PBE+D3(BJ) predicts that hafnium trisulfide [P2$_1$/m, No. 11] (+1.5% (001) biaxial strain) has an electron effective mass m* of 0.66 mₑ.

GGA-PBE gives AlInO$_3$ [Cm, No. 8] (lattice fixed to that of ScAlO$_3$) a theoretical lowest direct band-gap energy E$_{dir}$ of 1.886 eV.

PET-OMAD-S (machine-learned potential) gives CdMoTa$_2$ [Fm$\bar{3}$m, No. 225] an E$_f$ of 0.27 eV per atom.

PBEsol+SOC predicts that Al$_2$InSb$_3$ [P3m1, No. 156] (at 4.5 GPa) has a harmonic average of the effective mass of holes over crystal directions of 0.122 mₑ.

DFT-LDA predicts that tin(II) telluride [P$\bar{6}$m2, No. 187] has an average volume per atom of 29.8 Å3/atom. Experimentally, SnTe (Fm-3m) has a volume of 31.11 Å³/atom (diffraction).

DFT-LDA predicts that Br$_2$Cl$_3$F$_3$ [Cm, No. 8] (+2.25% (001) biaxial strain) (remark: doubtful: it relaxed to a cell whose proportions differ from the given one's by over 8%) has a harmonic average of the effective mass of holes over crystal directions of 1.970 mₑ, a strain energy of 1.027 meV per atom and a mean in-plane stress σ$_∥$ (positive = tensile) of 0.321 GPa.

GGA-PBE gives TiGeSi [Fdd2, No. 43] an average volume per atom of 15.2 Å3/atom.

PBE+D3(BJ) gives WTaS$_3$Se [P3m1, No. 156] (+1% (0001) biaxial strain) a strain perpendicular to the (0001) plane of -0.256 %.

rev-vdW-DF2 gives BST50 [Amm2, No. 38] (-0.5% (010) biaxial strain) an electron effective mass m* of 0.61 mₑ.

GGA-PBEsol predicts that orthorhombic Ba1 Ca1 Hf2 O6 [Amm2] (remark: without LO-TO splitting) has a highest-frequency Γ mode without LO–TO splitting of 787 cm-1.

GGA-PBEsol predicts that In2Al2PAs3 [R3m] has an average volume per atom of 19.8 Å3/atom.

PET-OMAD-S (machine-learned potential) gives γ-Zn$_3$P$_2$O$_8$ (uniaxial strain ε = +2% along [010]) a strain energy of 0.729 meV per atom and a uniaxial stress (tension positive) of 0.950 GPa.

DFT-LDA gives Mn$_3$S$_2$Se [I$\bar{4}$m2, No. 119] (remark: not the ground state) a total magnetic moment per atom of 2.48 μB/atom.

r2SCAN+D3(BJ) predicts that SnCuAg$_2$ [I$\bar{4}$m2, No. 119] (remark: doubtful: it includes the strain energy of another functional's geometry) has an E$_f$ of 0.10 eV per atom.

PBE0 predicts that SnTi$_2$BaO$_6$ [P4/mmm, No. 123] has a theoretical band gap E$_g$ of 2.69 eV.

GGA-PBEsol predicts that Cd3SnSe3Te [P3m1] (on the lattice of Cd3ZnSe3Te) (remark: without LO-TO splitting) has a highest-frequency Γ mode without LO–TO splitting of 219 cm-1.

GGA-PBE predicts that ScPbO$_3$ [Pm$\bar{3}$m, No. 221] (remark: doubtful) has a DOS within ~0.4 eV of E$_F$ of 0.802 states/eV per atom.

GGA-PBEsol predicts that SnSiO$_4$ [P2, No. 3] has a theoretical lowest direct band-gap energy E$_{dir}$ of 2.158 eV.

GGA-PBE gives ScIn$_3$O$_6$ [R3, No. 146] (-2% (0001) biaxial strain) an average volume per atom of 12.7 Å3/atom.

GGA-PBEsol gives IrPdCoFe [Pmmm, No. 47] a volumetric mass density of 13.48 g cm⁻³, a nearest-neighbor distance averaged over all atoms of 2.606 Å, a lattice constant a of 3.617 Å, a unit-cell edge length b of 3.751 Å, a unit cell dimension c of 3.754 Å and an average distance from the Ir site to its 12 nearest neighbors of 2.622 Å.

PBE+D3(BJ) predicts that Ti$_2$CO$_2$ [I$\bar{4}$m2, No. 119] (remark: doubtful) has a static k value of 19.3.

GGA-PBE gives NaLiS2 [P3m1] (P3m1 order with 75% unlike pairs) an E$_f$ of -0.88 eV per atom.

PET-OMat-S+D3(BJ) (machine-learned potential) predicts that SiO2 [I-4m2] has an average volume per atom of 21.2 Å3/atom. Measurements on SiO2 (P3221) find a volume of 12.57 Å³/atom (diffraction).

GGA-PBE predicts that VCu$_3$Se$_2$S$_2$ [Cmm2, No. 35] (-2.4% (010) biaxial strain) has an average volume per atom of 20.6 Å3/atom.